DFT results

* ScTiRu2 in Fm-3m: r2SCAN meta-GGA heat of formation -0.70 eV per atom
* orthorhombic RbAu2As in Cmcm: r2SCAN+rVV10 heat of formation -0.34 eV per atom
* tetragonal RbAg2PSe4 in I-42m: r2SCAN+rVV10 heat of formation -0.46 eV per atom
* PdAu2Sn4 in C2/m: r2SCAN meta-GGA heat of formation -0.23 eV per atom
* monoclinic Tl2AgPuCl6 in P21/c: r2SCAN+U heat of formation -1.59 eV per atom
* monoclinic Co3S4 in C2/m: r2SCAN meta-GGA heat of formation -0.48 eV per atom; vs observed: Co3S4 (Fd-3m): formation enthalpy -360 kJ/mol (298 K, thermochemical tables)
* C5H3ClCuN2O2 in Pbcm: r2SCAN+rVV10 heat of formation -0.35 eV per atom
* orthorhombic La9B3C6I5 in Pmmn: r2SCAN meta-GGA heat of formation -0.96 eV per atom
* tetragonal AgZnPO4 in I-4: r2SCAN meta-GGA heat of formation -1.79 eV per atom
* tetragonal Mn2CrGa in P4/mmm: r2SCAN meta-GGA heat of formation -0.10 eV per atom
* Y2Sc2Ge2N in I4/mmm: r2SCAN meta-GGA heat of formation -1.34 eV per atom
* tetragonal HfNb2Mo3 in P4/mmm: r2SCAN meta-GGA heat of formation -0.07 eV per atom
* tetragonal Ti2MoNi in P4/mmm: r2SCAN meta-GGA heat of formation -0.26 eV per atom
* tetragonal MgZnSnSe4 in I-4: r2SCAN+rVV10 heat of formation -0.81 eV per atom
* MnPd6Al5 in Cmmm: r2SCAN meta-GGA heat of formation -0.84 eV per atom
* rhombohedral Rb3SnBr6 in R-3: r2SCAN+rVV10 heat of formation -1.51 eV per atom